We ran r²SCAN+rVV10 on ordered CdSe0.2S0.8 in No. 36 and found that its volume per atom is 25.7 Å³ per atom. When TaV3C in No. 62 is calculated with DFT-r2SCAN, the volume per atom is 12.1 Å³ per atom. We ran DFT-r2SCAN on Ca3V2O8 (calcium orthovanadate) in No. 12 and found that its volume per atom is 12.9 Å³ per atom. When LaNi2P2 in I4/mmm (no spin) is calculated with DFT-r2SCAN, the volume per atom is 16.0 Å³ per atom. In experiments on LaNi2P2 (I4/mmm), the volume is 15.47 Å³/atom (diffraction).